Simulation summary

CrAl (Pm$\bar{3}$m) / DFT (LDA) (remark: not the ground state; without LO-TO splitting) / highest zone-center phonon: 339 cm-1
Cu$_{2}$GaScS$_{4}$ (I$\bar{4}$2m) / DFT (LDA) / electron effective mass: 0.78 m_e
KNaBa2Br6 (R3) / MACE-MPA-0+D3(BJ) (machine-learned potential) / bulk modulus: 14 GPa
Rh$_{2}$Cu$_{3}$ (R$\bar{3}$m) / optB88-vdW / density of states within about 0.2 eV of the Fermi level: 0.882 states/eV per atom
YZr3Co6Al2 (R3m) / PET-OMat-S (machine-learned potential) / bulk modulus: 147 GPa
Ti$_{4}$CN$_{3}$ (P$\bar{3}$m1) / DFT-PBEsol / volume: 9 Å³/atom
Be$_{2}$Sn$_{2}$P$_{3}$As (C2), (001) in-plane biaxial strain of +1.2% / SevenNet-0+D3(BJ) (machine-learned potential) / energy relative to the unstrained cell: 1.809 meV/atom / mean in-plane stress, positive in tension: 1.217 GPa
Li$_{2}$H$_{4}$O$_{2}$BrI (Pmm2) / GW (G₀W₀@r²SCAN) / calculated smallest direct gap: 6.521 eV
Al$_{5}$N$_{2}$As$_{3}$ (I$\bar{4}$m2) / DFT-PBEsol / lowest optical phonon at the zone centre (negative if imaginary): 66.62 cm⁻¹
In4GaNSb4 (R3m) / DFT (r2SCAN) (remark: without LO-TO splitting) / highest zone-center phonon: 506 cm-1
wurtzite AlSb (P63mc), -1.5% biaxial strain in the (0001) plane / hybrid DFT (HSE06) / calculated smallest direct gap: 1.828 eV [expt.: unstrained AlSb (F-43m): smallest direct gap 2.21 eV (298 K)]
InGaN$_{2}$ (R$\bar{3}$m), 6 GPa / hybrid DFT (HSE06) / calculated smallest direct gap: 2.011 eV [expt.: In0.5Ga0.5N (alloy, wurtzite, P63mc): band gap 1.75 eV (film, 295 K, optical absorption)]
CoCu$_{3}$ (R$\bar{3}$m), in the CoPt$_{3}$ lattice / EAM (force field) / lowest optical phonon at the zone centre (negative if imaginary): 25.62 cm⁻¹
Cu2HgSnS4 (I-42m), +0.75% biaxial strain in the (001) plane / DFT (r2SCAN) (remark: without LO-TO splitting) / highest zone-center phonon: 341 cm-1
WZ InP, (11$\bar{2}$0) in-plane biaxial strain of -2.4% / Vashishta (force field) / volume: 25 Å³/atom [expt.: unstrained InP (F-43m): volume 25.41 Å³/atom (diffraction)]
SrCaPt$_{2}$Ga$_{2}$ (P$\bar{3}$m1), in the SrYPt$_{2}$Ga$_{2}$ lattice / hybrid DFT (HSE06) / calculated band gap: 0.0 eV
Cu$_{3}$Sc$_{3}$SiSe$_{8}$ (P$\bar{4}$), (001) in-plane biaxial strain of -3.6% / hybrid DFT (HSE06) / strain normal to the (001) plane: 5.028 %
ZrHf$_{2}$C$_{2}$ (Immm) / PET-MAD-S 1.6 (machine-learned potential) / formation energy: -0.9 eV/atom
Ni3Pb (P63/mmc) / MACE-MPA-0 (machine-learned potential) / volume: 14 Å³/atom
LaYInGe (Amm2) / r²SCAN+SOC / density of states within about 0.4 eV of the Fermi level: 0.688 states/eV per atom
BeCdSSe (Pmc2$_{1}$) / r²SCAN+D3(BJ) (remark: without LO-TO splitting) / highest zone-center phonon: 579 cm-1
Ta$_{4}$Al (I4/m) / DFT (r2SCAN) / resistivity at 300 K: 47 μΩ cm
MgZn$_{3}$Se$_{2}$Te$_{2}$ (P3m1), 6 GPa / MS2 / calculated band gap: 1.3 eV
AgAuAl2O4 (P-6m2) / DFT-PBEsol / long-wavelength refractive index (mean over directions): 2.712